A-type Y2O3
functional: sX-LDA
volume: 12.8 Å³ per atom
observed: Y2O3 (Ia-3): volume = 14.81 Å³/atom (diffraction)